At the PET-MAD-S 1.6 (machine-learned potential) level, a sheet of MoSe2 shows a lowest zone-center optical phonon frequency (negative if imaginary) of 156.5 1/cm.
At the DFT-r2SCAN level, diamond-cubic Ge shows a polycrystalline shear modulus in the Voigt-Reuss-Hill approximation of 55.11 GPa, a Young's modulus E in the Hill approximation of 132.1 GPa, an elastic tensor component C11 of 127.5 GPa, an elastic tensor component C12 of 45.75 GPa and an elastic tensor component C44 of 67.34 GPa. Experiment gives it a shear modulus of 54.8 GPa, a Young's modulus of 132 GPa, a C11 of 129 GPa (cubic, single crystal, 298 K), a C12 of 48 GPa (diamond) and a C44 of 67.1 GPa (single crystal, 298 K).
At the Stillinger-Weber (force field) level, ordered Cd0.5Zn0.5S (P-4m2, no. 115) shows a cell volume per atom of 22.2 Å³/atom.
According to rSCAN, MnRhNiSn (F-43m, no. 216) has a net spin moment of 1.20 μ_B/atom. As measured, MnRhNiSn (L2_1 Heusler, Fm-3m) has a saturation moment per atom of 1.01 μB.
According to DFT-r2SCAN, TiTaNbC3 (I4mm) (+0.8% biaxial strain in the (001) plane) has a cell volume per atom of 11.0 Å³/atom.
At the HSE06@PBE level, SnAl2HfO6 (P4/mmm, no. 123) (pressure: 4 GPa) shows a calculated band gap E_g of 2.75 eV.
At the PET-OMat-S+D3(BJ) (machine-learned potential) level, ordered GaTe0.5Se0.5 (P-6m2, no. 187) shows an elastic tensor component C44 of 9.29 GPa.
According to DFT-PBE, RuRhAgAl (F-43m, no. 216) has a lowest zone-center optical phonon frequency (negative if imaginary) of 144.3 1/cm.
At the DFT-PBEsol level, ordered In0.5Ga0.5N (P3m1, no. 156) (uniaxially strained by +0.75% along [1-100]) shows a calculated band gap E_g of 0.28 eV. In the lab, In0.5Ga0.5N (alloy, wurtzite, P63mc) shows a band gap of 1.75 eV (film, 295 K, optical absorption).
At the DFT-PBE level, a 2D form of ordered Cd0.5Zn0.5Cl2 (isotropic in-plane strain of +3.6%) (remark: doubtful) shows a hole effective mass (harmonic mean over directions) of 6.121 m0.
At the PBE+U level, W2MnAlO8 (Pc, no. 7) shows a cell volume per atom of 11.2 Å³/atom.
At the LAK level, YLuSi2O7 (C2, no. 5) shows a hole effective mass (harmonic mean over directions) of 2.598 m0.
At the DFT-HSE06 level, ordered Zr0.5Ti0.5O2 (P-4m2, no. 115) shows a calculated band gap E_g of 3.86 eV. In the lab, Zr0.5Ti0.5O2 (alloy, Pbcn) shows a band gap of 3.65 eV (diffuse reflectance at room temperature).
At the PET-OMAD-S (machine-learned potential) level, NbTe4 (P4/mcc, no. 124) shows a lowest zone-center optical phonon frequency (negative if imaginary) of 67.10 1/cm.
According to DFT-PBEsol, K2TlBiCl6 (Fm-3m, no. 225) has a D_calc of 3.288 g/cm^3, an average nearest-neighbor distance of 2.968 angstrom, a lattice parameter a of 11.25 angstrom and a ⟨d⟩ from the K site to its 12 NNs of 3.978 angstrom.
At the DFT-PBEsol level, CdSnP2 (R3m, no. 160) (uniaxially strained by -1.6% along [1-100]) shows a lattice parameter a of 4.127 angstrom, a c of 20.25 angstrom, a D_calc of 4.825 g/cm^3, an average nearest-neighbor distance of 2.495 angstrom, a shortest bond length from Cd to its first coordination sphere of 2.480 angstrom and a d_max from Cd to its first coordination shell of 2.624 angstrom. In the lab, unstrained CdSnP2 (chalcopyrite, I-42d) shows a density of 4.86 g/cm³ (from lattice constants).
According to PBE0@PBE, Cd2Ga2O5 (P-3m1) (at 2 GPa) has a calculated band gap E_g of 2.68 eV.
According to DFT-r2SCAN, ordered Sn0.25Si0.75O2 (P3m1, no. 156) has a calculated band gap E_g of 3.90 eV.
At the DFT (LDA) level, Mg2Sb2O5 (P-3m1, no. 164) shows a CBM effective mass of 0.36 m0.
At the DFT-PBEsol level, GeBiGa3Te7 (P3m1, no. 156) (ε_biax = +0.75% in the (0001) plane) (remark: doubtful: the average over energy may be far from the value at the Fermi level itself, and can even change the other way) shows a near-Fermi-level density of states (DOS, window half-width ≈ 0.4 eV) of 0.342 states/eV per atom.
According to revPBE, beta-AuCd (ε_biax = +2.4% in the (001) plane) has a lowest zone-center optical phonon frequency (negative if imaginary) of 108.8 1/cm.
At the MACE-MPA-0 (machine-learned potential) level, Zr3Ta5C8 (R-3m, no. 166) (ε = +1.6% along [0001], all other strain components zero) shows an energy difference ΔE with respect to the unstrained lattice of 5.617 meV per atom and a uniaxial tensile stress (negative in compression) of 9.377 GPa.
According to BLYP, γ-CuBr (F-43m) (-0.8% uniaxial strain along [110]) has a cell volume per atom of 26.0 Å³/atom. Experiment gives unstrained CuBr (F-43m) a volume of 23.03 Å³/atom (diffraction).
According to PW91, FeNbO4 (Cmmm, no. 65) (remark: not the ground state) has a net spin moment of 0.81 μ_B/atom.
At the DFT-PBE level, Ca2FeTaO6 (I4/m, no. 87) (remark: not the ground state) shows a cell volume per atom of 12.1 Å³/atom.
At the DFT-PBEsol level, BaZrO2Cl2 (P4mm, no. 99) (remark: doubtful) shows a hole effective mass (harmonic mean over directions) of 1.484 m0.
According to DFT-PBE, KAs4O6I (P6/mmm, no. 191) has a cell volume per atom of 20.0 Å³/atom. Measurements on it find a volume of 18.35 Å³/atom (diffraction).
At the DFT-PBEsol level, Ti2CdN2 (P4mm, no. 99) (pressure: 10 GPa) shows a cell volume per atom of 14.5 Å³/atom.
According to LAK, ZrTa3Nb4N8 (P3m1) (+1% biaxial strain in the (0001) plane, other dimensions held) has a near-Fermi-level density of states (DOS, window half-width ≈ 0.4 eV) of 0.223 states/eV per atom.
At the rVV10 level, Sn5Cd3O8 (Cm, no. 8) shows a shortest bond length from Cd to its first coordination sphere of 2.252 angstrom and a d_max from Cd to its first coordination shell of 2.721 angstrom.
At the MACE-MPA-0 (machine-learned potential) level, Y2TaNbO8 (C2, no. 5) (ε_biax = -1.5% in the (100) plane) shows a cell volume per atom of 12.5 Å³/atom.
According to DFT-PBEsol, MnPtAgPb (P4/nmm) has a cell volume per atom of 17.9 Å³/atom.